DFT results

According to LDA, Sn substituting for In (site 2 of 4) in ScIn4GaN6 (P3m1) (1 in 12) has a lattice parameter a of 3.460 Å, a lattice parameter c of 16.50 Å, a mean distance between the dopant and its 4 nearest neighbours of 2.068 Å and a lattice volume change on a per-atom basis of 0.214 %.
According to PBEsol, a selenium-on-bromine substitution (Se_Br) in a sheet of hafnium nitride bromide (substitution level 1/8) has a lattice parameter a of 3.576 Å, a distance between the outermost atomic planes of 6.522 Å, a mean distance between the dopant and its 6 nearest neighbours of 2.990 Å and a relative variation of the area per atom of -0.426 %.
According to r2SCAN, Ta substituting for Hf in Hf2CO (R-3m) (1 in 14) has a lattice parameter a of 3.240 Å, a lattice parameter c of 16.02 Å, a mean distance between the dopant and its 6 nearest neighbours of 2.292 Å and a lattice volume change on a per-atom basis of -0.571 %.
According to PBEsol, ordered In0.5Al0.5Sb (P3m1) has a lattice parameter a of 4.471 Å, a lattice parameter c of 7.361 Å, a density of 5.022 g/cm3, a mean nearest-neighbour distance of 2.710 Å and a shortest nearest-neighbor distance of 2.675 Å.
At the r2SCAN level, As substituting for Ge in SnGe (P63mc) (1 in 18) shows a lattice parameter a of 4.330 Å, a lattice parameter c of 7.119 Å, a mean distance between the dopant and its 4 nearest neighbours of 2.709 Å and a lattice volume change on a per-atom basis of 0.485 %.
At the PBE+D3(BJ) level, Ga8Se5S3 (Cm) shows a lattice parameter a of 15.88 Å, a lattice parameter b of 3.718 Å, a lattice parameter c of 12.86 Å, a density of 4.633 g/cm3, a mean nearest-neighbour distance of 2.410 Å and a lattice angle β of the conventional cell of 97.91 deg.
According to r2SCAN, Sn4SSe7 (C2) has a lattice parameter a of 12.01 Å, a lattice parameter b of 6.103 Å, a lattice parameter c of 12.10 Å, a density of 4.569 g/cm3, a mean nearest-neighbour distance of 2.515 Å and a lattice angle β of the conventional cell of 119.7 deg.
At the r2SCAN level, P substituting for N (site 2 of 6) in Ga4ScAlN6 (Cm) (1 in 18) shows a lattice parameter a of 12.03 Å, a lattice parameter b of 3.242 Å, a lattice parameter c of 7.702 Å, a mean distance between the dopant and its 4 nearest neighbours of 2.294 Å and a lattice volume change on a per-atom basis of 3.521 %.
At the r2SCAN level, a bismuth-on-vanadium substitution (Bi_V) in HfVO4 (Pmn21) (substitution level 1/4) shows a lattice parameter a of 3.192 Å, a lattice parameter b of 9.551 Å, a lattice parameter c of 4.717 Å, a mean distance between the dopant and its 6 nearest neighbours of 2.292 Å and a lattice volume change on a per-atom basis of 7.416 %.
According to r2SCAN, a mercury-on-silver substitution (Hg_Ag) (site 1 of 2) in Ag3AsSe4 (I-42m) (substitution level 1/12) has a lattice parameter a of 6.031 Å, a lattice parameter c of 11.61 Å, a mean distance between the dopant and its 4 nearest neighbours of 2.686 Å and a lattice volume change on a per-atom basis of 1.057 %.
According to rev-vdW-DF2, boron nitride (P-6m2) has a lattice parameter a of 2.511 Å, a lattice parameter c of 6.478 Å, a density of 2.331 g/cm3, a mean nearest-neighbour distance of 1.449 Å and an average spacing between adjacent layers of 3.239 Å. As measured, it has a = 2.504, c = 6.674 Å (α-BN, graphite type). As measured, BN (phase not stated) has a density of 2.25 g/cm³ (ceramic, 0 to 5% porosity).
At the PBE+D3(BJ) level, NbWSe3Te (Pm) shows a lattice parameter a of 5.885 Å, a lattice parameter b of 3.374 Å and a lattice parameter c of 13.06 Å.
At the PBE+D3(BJ) level, a chlorine-on-selenium substitution (Cl_Se) (next to 3 Hf) in HfSnSe4 (P-3m1) (substitution level 1/16) shows a lattice parameter a of 3.760 Å, a lattice parameter c of 12.17 Å, a mean distance between the dopant and its 3 nearest neighbours of 2.680 Å and a lattice volume change on a per-atom basis of -0.861 %.
According to PBEsol, a niobium-on-titanium substitution (Nb_Ti) in ordered Hf0.5Ti0.5O2 (I-4m2) (biaxial ε∥ = -1.6% on (001), doping level 1/5) has a lattice parameter a of 3.823 Å, a lattice parameter c of 10.34 Å, a mean distance between the dopant and its 6 nearest neighbours of 1.986 Å and a lattice volume change on a per-atom basis of 1.034 %.
At the PBE level, ordered Hf0.5Zr0.5N (P-6m2) shows a lattice parameter a of 3.174 Å, a lattice parameter c of 5.471 Å, a density of 10.36 g/cm3, a mean nearest-neighbour distance of 2.281 Å and a shortest nearest-neighbor distance of 2.275 Å.
According to PBEsol, a magnesium-on-aluminum substitution (Mg_Al) in Al3V2As3 (R32) (8.33% Mg-doped) has a lattice parameter a of 6.843 Å, a lattice parameter c of 9.047 Å, a mean distance between the dopant and its 14 nearest neighbours of 2.927 Å and a lattice volume change on a per-atom basis of 0.848 %.
According to PBE, Ge substituting for As in ThCr2Si2-type BaRu2As2 (I4/mmm) (1 in 10) has a lattice parameter a of 4.213 Å, a lattice parameter c of 12.20 Å, a mean distance between the dopant and its 4 nearest neighbours of 2.452 Å and a lattice volume change on a per-atom basis of -0.182 %.
At the PBE level, a cobalt-on-nickel substitution (Co_Ni) (site 2 of 3) in PtNi3Si4 (P4mm) (8.33% Co-doped) shows a lattice parameter a of 3.231 Å, a lattice parameter c of 9.600 Å, a mean distance between the dopant and its 10 nearest neighbours of 2.517 Å and a lattice volume change on a per-atom basis of -0.418 %.
At the PBE level, fluorite-type PtSn2 (Fm-3m) shows a lattice parameter a of 6.555 Å. Experiment gives it a = 6.425 Å (fluorite type).
According to PBEsol, an atomically thin sheet of ordered GeS0.25Se0.75 has a lattice parameter a of 3.900 Å, a lattice parameter b of 8.040 Å, a mean nearest-neighbour distance of 2.476 Å, a distance between the outermost atomic planes of 2.691 Å and an average bond length from Se to its 3 closest atoms of 2.612 Å.
According to rev-vdW-DF2, an indium-on-molybdenum substitution (In_Mo) in TaMoSe2Te2 (P3m1) (substitution level 1/4) has a lattice parameter a of 3.560 Å, a lattice parameter c of 13.38 Å, a mean distance between the dopant and its 6 nearest neighbours of 2.850 Å and a lattice volume change on a per-atom basis of 3.074 %.
According to PBE, Ni3In2S2 shandite has a lattice parameter a of 5.433 Å and a lattice parameter c of 13.64 Å. Experiment gives Ni3In2S2 (R-3m) a = 5.37, c = 13.53 Å (shandite, 300 K, hexagonal setting, X-ray diffraction).
According to PBE+D3(BJ), In4TeSeS2 (P3m1) has a lattice parameter a of 4.036 Å and a lattice parameter c of 16.49 Å.
At the r2SCAN level, a hafnium-on-tungsten substitution (Hf_W) in CoWP (Pnma) (substitution level 1/8) shows a lattice parameter a of 5.848 Å, a lattice parameter b of 3.685 Å, a lattice parameter c of 6.739 Å, a mean distance between the dopant and its 15 nearest neighbours of 2.780 Å and a lattice volume change on a per-atom basis of 1.164 %.
At the PBE level, a magnesium-on-indium substitution (Mg_In) (site 5 of 6) in In6Al2N7As (Cm) (substitution level 1/12) shows a lattice parameter a of 24.36 Å, a lattice parameter b of 3.457 Å, a lattice parameter c of 6.179 Å, a mean distance between the dopant and its 4 nearest neighbours of 2.122 Å and a lattice volume change on a per-atom basis of -1.358 %.
According to PBEsol, alpha-quartz GeO2 (P3221) has a lattice parameter a of 4.980 Å and a lattice parameter c of 5.717 Å. Experimentally, it has a = 4.987, c = 5.652 Å (α-quartz type, 299 K).
At the PBE level, ordered Cd0.5Zn0.5Se (R3m) shows a lattice parameter a of 4.208 Å, a lattice parameter c of 20.79 Å, a density of 5.247 g/cm3, a mean nearest-neighbour distance of 2.533 Å and a shortest nearest-neighbor distance of 2.474 Å.
According to LDA, HInO2 (Pmn21) has a lattice parameter a of 3.250 Å, a lattice parameter b of 4.484 Å, a lattice parameter c of 5.223 Å, a density of 6.451 g/cm3 and a mean nearest-neighbour distance of 1.432 Å. When HInO2 (Pmn21) is measured, a = 3.27, b = 4.56, c = 5.26 Å (diffraction, on the paper's own axes) and the density is 6.25 g/cm³ (X-ray density).
At the PBE+D3(BJ) level, a bromine-on-selenium substitution (Br_Se) (site 1 of 2) in 3R-gallium selenide (biaxial ε∥ = +2% on (0001), doping level 1/14) shows a lattice parameter a of 3.855 Å, a lattice parameter c of 23.47 Å, a mean distance between the dopant and its 3 nearest neighbours of 2.695 Å and a lattice volume change on a per-atom basis of 0.147 %.
At the PBE+D3(BJ) level, an indium-on-lead substitution (In_Pb) in 4H-lead iodide (substitution level 1/8) shows a lattice parameter a of 4.537 Å, a lattice parameter c of 14.00 Å, a mean distance between the dopant and its 6 nearest neighbours of 3.160 Å and a lattice volume change on a per-atom basis of -0.896 %.
At the PBEsol level, Pt2HgTe3 (P-3m1) shows a lattice parameter a of 7.913 Å, a lattice parameter c of 5.357 Å, a density of 11.13 g/cm3, a mean nearest-neighbour distance of 2.672 Å and an average bond length from Pt to its 6 closest atoms of 2.703 Å.
At the r2SCAN level, Al substituting for C in dolomite CaMgC2O6 (R-3) (1 in 8) shows a lattice parameter a of 4.843 Å, a lattice parameter c of 16.03 Å, a mean distance between the dopant and its 3 nearest neighbours of 1.725 Å and a lattice volume change on a per-atom basis of 1.893 %.